Computed values

We ran DFT-PBE on ordered Si₀.₅Ge₀.₅ [Fm3̄m, cubic] (in the SiSn lattice) (remark: without LO-TO splitting) and found that its highest Γ-point phonon frequency is 56 cm-1. When Si0.5Ge0.5 (diamond-type random alloy, Fd-3m) is measured, the highest zone-centre phonon is 490 cm⁻¹ (film, 300 K, Raman scattering). When Al2 O6 Si1 Zn1 [P3̄m1, trigonal] (at 3 gigapascals) is calculated with MACE-MPA-0+D3(BJ) (machine-learned potential), the atomic volume is 9.9 Å³/atom. When Cd9 Fe3 Si1 [P6₃/mmc, hexagonal] is calculated with DFT-PBE, the a is 8.237 Å and the lattice constant c is 8.199 Å. When I1 Se8 V2 [I422, tetragonal] is calculated with DFT-PBE, the enthalpy of formation is -0.46 eV atom⁻¹. We ran DFT-PBE on alpha-quartz SiO₂ (+2% uniaxial deformation along [0001]) and found that its E_strained − E_unstrained is 1.191 meV per atom and its σ_uniaxial (tensile > 0) is 1.785 GPa. We ran PBE+U on RbKCrF5 [C2/m] and found that its enthalpy of formation is -3.12 eV atom⁻¹. When GeAl2O4 [Fd-3m] is calculated with DFT-PBE, the calculated energy band gap is 1.91 eV. When Cr1 Na1 O4 Sn1 [Imma, orthorhombic] is calculated with PBE+U, the magnetic moment per atom is 0.00 μB/atom. We ran LDA (VWN) on Li2 Sn1 [Fm3̄m, cubic] and found that its near-Fermi-level density of states (DOS, window half-width ≈ 0.2 eV) is 0.665 states/eV per atom and its average band velocity magnitude at E_F is 6.365 10⁵ m/s. We ran vdW-DF on ordered Na₀.₅Li₀.₅BiO₃ [R3, rhombohedral] and found that its electron band mass is 0.54 mₑ. When B2 P1 Sb1 [P4̄m2, tetragonal] is calculated with DFT-PBE, the bulk modulus K is 122 GPa. When SnSi2O6 [C222] is calculated with HSE06@PBE, the calculated direct gap E_g,dir is 5.283 eV. We ran vdW-DF2 on B2 Ga3 Sb5 [R3m, rhombohedral] and found that its atomic volume is 28.2 Å³/atom. When HgBa2Ca2Zn3O8 [P4/mmm] is calculated with DFT (LDA), the atomic volume is 14.2 Å³/atom. We ran GW (G0W0 from PBE) on 4H-GeC [P63mc] (-1% biaxial strain in the (0001) plane) and found that its calculated direct gap E_g,dir is 4.381 eV. When La3Pb7 [Cmmm] is calculated with DFT-PBEsol, the enthalpy of formation is -0.54 eV atom⁻¹. When S2 Ta1 [R3̄m, rhombohedral] (biaxially strained by -1% in the (0001) plane) is calculated with PBE+D3(BJ), the ε_⊥ (normal to the (0001) plane) is 0.377 %. When ordered AlP₀.₃₇₅As₀.₆₂₅ [Pm, monoclinic] is calculated with DFT-PBEsol, the bulk modulus K is 78 GPa. We ran PET-MAD-S 1.6 (machine-learned potential) on Hg2SSe [P3m1] and found that its wavenumber of the lowest-lying optical phonon at the Brillouin zone centre (negative if imaginary) is 24.26 cm-1. We ran GW (G0W0 from PBEsol) on HfSi5C6 [P3m1] and found that its calculated energy band gap is 1.77 eV. We ran DFT-r2SCAN on calcite-type GaBO₃ (biaxially strained by -1.2% in the (0001) plane) and found that its a is 4.527 Å, its lattice constant c is 14.35 Å, its crystallographic density D_x is 5.028 g/cm3, its average nearest-neighbor distance is 1.495 Å, its minimum distance from Ga to its nearest neighbors is 1.983 Å and its longest Ga–X distance (X = first-shell neighbor) is 1.983 Å. In experiments on unstrained GaBO3 (R-3c), a = 4.571, c = 14.192 Å (single crystal, 293 K, single-crystal X-ray diffraction). When ordered Ba₀.₅Ca₀.₅TiO₃ [Cm, monoclinic] (in the BaSrTi₂O₆ lattice) is calculated with DFT-HSE06, the calculated energy band gap is 3.63 eV. We ran DFT-PBE on baddeleyite-type TiO2 [P21/c] (+2% biaxial strain in the (100) plane) (remark: doubtful: it includes the strain energy of another functional's geometry) and found that its E_strained − E_unstrained is -6.963 meV per atom. We ran DFT-PBE on Cs2PbGeI6 [P4/mmm] (at 6 GPa) and found that its atomic volume is 38.5 Å³/atom.